LaYLu2O6 in Pm, uniaxially strained by +1% along [100]
functional: r2SCAN meta-GGA
volume: 14.0 Å^3/atom

α-bismuth
functional: r2SCAN meta-GGA
volume: 36.7 Å^3/atom
experimental value: volume 35.07 Å³/atom (78 K, diffraction)

Ba3ZrTi2O9 in Amm2
functional: DFT (PBE)
volume: 14.0 Å^3/atom

tetragonal NbRu, uniaxially strained by +1% along [110]
functional: DFT (PBE)
volume: 16.2 Å^3/atom
experimental value: unstrained NbRu (P4/mmm): volume 15.88 Å³/atom (diffraction)